Simulation summary

Within HSEsol, MoPt2-type VPt2 in Immm is found to have an enthalpy of formation of -0.71 eV atom⁻¹. Experimentally, VPt2 (Immm) has a formation enthalpy of -111.6 kJ/mol (direct synthesis calorimetry at 1473 K).
Within DFT (PBEsol), cubic SrF2 in #225 is found to have an enthalpy of formation of -3.96 eV atom⁻¹. Measurements on it find a formation enthalpy of -1217 kJ/mol (fluorite).
calcite-type GaBO3 in #167 was studied in revPBE+D3, where its enthalpy of formation equals -2.08 eV atom⁻¹.
monoclinic MnBiO3 in #15 was studied in DFT (PBE), where its enthalpy of formation equals -1.40 eV atom⁻¹.
hexagonal Sn3Sc5 in #193 was studied in revPBE, where its enthalpy of formation equals -0.66 eV atom⁻¹.
Ca4Al6WO16 in I-43m was studied in PBE+D3 (remark: D3 may have made this false), where its enthalpy of formation equals -2.95 eV atom⁻¹.
Within r2SCAN0, spinel-type K2CdC4N4 is found to have an enthalpy of formation of -0.12 eV atom⁻¹.
Within r2SCAN, corrected for spin-orbit coupling, triclinic CuWO4 in P-1 is found to have an enthalpy of formation of -1.79 eV atom⁻¹. When CuWO4 (P-1) is measured, the formation enthalpy is -1105 kJ/mol (298 K).